DFT results

We ran PBEsol+DMFT on NiCuAl₂ (space group P3m1, trigonal) and found that its theoretical band gap is 0.00 eV.

We ran HSE on ordered Cs₀.₄Li₀.₆At (space group C2/m, monoclinic) (+3.6% biaxial strain in the (100) plane) and found that its volume is 44.7 Å³/atom.

We ran r²SCAN on Sc2InYN4 (space group P2/m) (remark: without LO-TO splitting) and found that its highest zone-center phonon frequency is 627 cm-1.

When Sc2InN3 (space group I4/mmm) (+2.25% biaxial strain in the (001) plane) is calculated with DFT-LDA, the energy relative to the unstrained cell is 13.43 meV/atom and the mean in-plane stress, positive in tension is 8.295 GPa.

When SrPtZn2 (space group R-3m) is calculated with HSE, the volume is 22.6 Å³/atom.

We ran GGA-PBEsol on Nb2Al3 (space group P4/m) (on the lattice of Zr2Al3) and found that its resistivity from phonons at 300 K (in the basal plane) is 57.17 μΩ cm, its resistivity from phonons at 300 K (along c) is 45.86 μΩ cm, its electron-phonon coupling constant λ is 0.630 and its electrons' mean free path at 300 K is 3.088 nm.

We ran r²SCAN on CdBeSSe (space group Pmn2₁, orthorhombic) and found that its volume is 20.9 Å³/atom.

We ran DFT-LDA on CaNi₂As₂ (space group I4/mmm, tetragonal) (on the lattice of CaRu2As2) and found that its density of states within about 0.2 eV of the Fermi level is 0.583 states/eV per atom.

When HfWTiN3 (space group P-3m1) is calculated with PET-OMAD-S (machine-learned potential), the formation energy is -1.28 eV/atom.

We ran GGA-PBEsol on In₆NP₄As (space group R3, rhombohedral) (+1% biaxial strain in the (0001) plane) and found that its energy relative to the unstrained cell is 2.104 meV/atom and its mean in-plane stress, positive in tension is 1.401 GPa.

We ran r²SCAN on Y₂AuO₂ (space group I4/mmm, tetragonal) and found that its phonon-limited resistivity at 300 K is 20.9 μΩ cm.

We ran GGA-PBEsol on KLiTe (space group P-6m2, hexagonal) (on the lattice of KLiSe) and found that its mean distance to the nearest neighbour is 2.807 Å and its mean distance from the Te site to its 3 nearest neighbours is 2.495 Å.

We ran SCAN on Ti₄V₂C₃ (space group P31m, trigonal) and found that its formation energy is -0.64 eV/atom.

We ran GGA-PBEsol on KAsF₄ (space group C2, monoclinic) (+0.75% biaxial strain in the (001) plane) and found that its static dielectric constant is 7.2.

When AgCu₂Al (space group Pmm2, orthorhombic) is calculated with r²SCAN, the density is 7.966 g/cm³, the mean distance to the nearest neighbour is 2.551 Å, the lattice constant a is 2.970 Å, the lattice constant b is 3.075 Å, the lattice constant c is 5.978 Å and the mean distance from the Ag site to its 12 nearest neighbours is 2.804 Å.

When Ge3N4 (Fd-3m) at ambient pressure is measured, the highest zone-centre phonon is 856 cm⁻¹ (powder, Raman spectroscopy). When γ-germanium nitride (space group Fd-3m, cubic) (at 10 GPa) is calculated with GGA-PBEsol (remark: without LO-TO splitting), the highest zone-center phonon frequency is 878 cm-1.

We ran r2SCAN+D4 on Ca3S2Te (space group P-3m1) (-2.25% biaxial strain in the (0001) plane, other dimensions held) and found that its theoretical smallest direct gap is 2.277 eV.

When CdSn (space group Pm-3m, cubic) is calculated with HSE, the volume is 25.4 Å³/atom.

When W₂VMo (space group Fm-3m, cubic) is calculated with AM05, the formation energy is -0.08 eV/atom.

In experiments on LiInTe2 (chalcopyrite, I-42d) at ambient pressure, the band gap is 1.46 eV. When lithium indium telluride (LiInTe₂) (space group P-3m1, trigonal) (at 4 GPa) is calculated with WC (remark: doubtful: the gap is so narrow that the bands may be crossed or inverted), the theoretical smallest direct gap is 0.961 eV.

We ran GGA-PBEsol on Cd2HgZnS4 (space group P-4m2) and found that its theoretical smallest direct gap is 0.667 eV.

When YScInN₃ (space group P2/m, monoclinic) is calculated with HSE, the formation energy is -1.17 eV/atom.

When CdBiS₂I (space group C2/m, monoclinic) is calculated with PET-OMat-S (machine-learned potential), the formation energy is -0.49 eV/atom.

When RbNaPtF6 (space group P312) is calculated with SevenNet-0 (machine-learned potential), the volume is 19.3 Å³/atom.

We ran GGA-PBEsol on Ca2RuGa3 (space group R-3m) and found that its lowest optical phonon at the zone centre (negative if imaginary) is 121.5 cm⁻¹, its resistivity from phonons at 300 K (in the basal plane) is 47.40 μΩ cm, its resistivity from phonons at 300 K (along c) is 49.05 μΩ cm, its electron-phonon coupling constant λ is 0.594 and its electrons' mean free path at 300 K is 3.070 nm.

We ran GGA-PBEsol on Cu₂ZnY₂Se₅ (space group Cm, monoclinic) and found that its volume is 23.7 Å³/atom.

When ZrTiTa₄Mo₆ (space group C2/m, monoclinic) is calculated with DFT-LDA, the density of states within about 0.4 eV of the Fermi level is 1.036 states/eV per atom.

We ran HISS+SOC on CsLiAu₂F₈ (space group Imm2, orthorhombic) and found that its lowest optical phonon at the zone centre (negative if imaginary) is -202.7 cm⁻¹.

When unstrained Zr3GeO8 (I-42m) is measured, the volume is 10.91 Å³/atom (diffraction). When Zr₃GeO₈ (space group I-42m, tetragonal) (+2% biaxial strain in the (110) plane) is calculated with r²SCAN, the volume is 11.3 Å³/atom.

Experimentally, La2Ti2O7 (P21) has a volume of 12.65 Å³/atom (diffraction). We ran r2SCAN+D3(BJ)-ATM on lanthanum dititanate (La₂Ti₂O₇) (space group C2/m, monoclinic) and found that its volume is 16.4 Å³/atom.

We ran PET-OMat-S (machine-learned potential) on RhIr₂ (space group I4/mmm, tetragonal) and found that its formation energy is -0.02 eV/atom.

We ran r2SCAN+D3(BJ)-ATM on YCO₃F (space group P-62m, hexagonal) and found that its highest zone-centre vibration of the computed cell is 1504 cm⁻¹.